Experimentally, bulk GaTaO4 (P2/c) has a band gap of 4.61 eV (powder, diffuse reflectance). DFT-r2SCAN predicts that the (110) surface of GaTaO4 (I41md) (11.6 Å film) has a computed Eg of 3.30 eV. GAM predicts that the (10-11) surface of LiSnAs (R-3m) (3.6 Å film) has a computed Eg of 0.26 eV. DFT-HSE06 gives the (110) Sc5IrIn4 surface (#123) (8.9 Å thick film) a computed Eg of 0.00 eV. DFT-HSE06 predicts that the (110) WPd5Cu4 surface (#123) (5.9 Å thick film) has a computed Eg of 0.00 eV. HSEsol+SOC predicts that the (11-20) ordered In0.25Al0.75N surface (#160) (6.4 Å thick film) has a computed Eg of 2.49 eV. DFT-HSE06 gives Fe6PtNi2 (#12) a computed Eg of 0.00 eV. DFT-PBEsol predicts that Sc2HfCu (#123) has a computed Eg of 0.00 eV. DFT-HSE06 gives the (11-20) surface of Cs2Y2S3Te (P3m1) (6.2 Å film) a computed Eg of 2.39 eV.